Computed values

Al2 Cu1 S4 (space group Fd-3m, no. 227) was studied in r²SCAN+rVV10, where its E_f equals -1.0 eV/atom. Within r²SCAN+U, Cu1 F1 Nb1 O3 (space group P-1, no. 2) is found to have a mean atomic volume of 12 Å3/atom. In the lab, Cu1 F1 Nb1 O3 (P-1) shows a volume of 12.44 Å³/atom (diffraction).